When orthorhombic NiSi [Pmmn, no. 59] (uniaxial strain ∥ [010]: +2.4%) is calculated with PET-OMat-S (machine-learned potential) (remark: without LO-TO splitting), the maximum zone-center phonon frequency (no LO-TO splitting) is 406 cm-1. Measurements on NiSi (Pnma) find a highest zone-centre phonon of 398 cm⁻¹ (film, Raman scattering at room temperature).
We ran r2SCAN on rhombohedral GaP [R-3m, no. 166] (under biaxial strain of -1% in the (11-20) plane) (remark: without LO-TO splitting) and found that its maximum zone-center phonon frequency (no LO-TO splitting) is 477 cm-1. In the lab, unstrained GaP (zinc blende, F-43m) shows a highest zone-centre phonon of 367.3 cm⁻¹ (300 K, Raman scattering).